ScMnPt₂ (space group I4/mmm), lattice fixed to that of TiMnPt₂ | PBEsol | magnetization M 1.0 μB/atom
ordered Ba₀.₅Sr₀.₅ZnSn (space group P3̄m1) | HSE06 | lowest q = 0 optical phonon frequency ν_opt (minus sign if imaginary) 59.76 cm^-1
Sr2Lu2Cu2Se3S3 (space group Cm), +1.5% uniaxial strain along [010] | r2SCAN | calculated energy gap 1.5 eV
K2NiF4-type Ba₂SnO₄, +0.8% equibiaxial strain in (001) | HSE06 | calculated energy gap 4.3 eV
ScSb₂S₄Br (space group C2/m) | BEEF-vdW (remark: without LO-TO splitting) | highest phonon wavenumber at q = 0 (without LO–TO splitting) 301 cm^-1
SnGe₄Si (space group Imm2), pressure: 4.5 GPa | LDA+SOC | volume 23 Å³ per atom
TaAu (space group P4/mmm) | r2SCAN+rVV10 | volume 17 Å³ per atom
rock-salt ZrC, -1.5% equibiaxial strain in (110) | HSE06 | volume 13 Å³ per atom [experimental value: unstrained ZrC (Fm-3m): volume 12.98 Å³/atom (298 K, diffraction)]
Sr₂AlTaO₆ (space group I4/m), lattice fixed to that of Sr₂AlBiO₆ | vdW-DF-cx | calculated smallest direct gap 3.482 eV
In₅AlAs₃Bi₃ (space group P3m1) | r2SCAN+rVV10 | formation energy from the elements -0.2 eV/atom
ordered Sc₀.₇₅Al₀.₂₅N (space group Pm3̄m), pressure: 5 GPa | SOGGA11 | volume 11 Å³ per atom
LaTi₂Ir₂ (space group Fmmm) | HSE06 | volume 20 Å³ per atom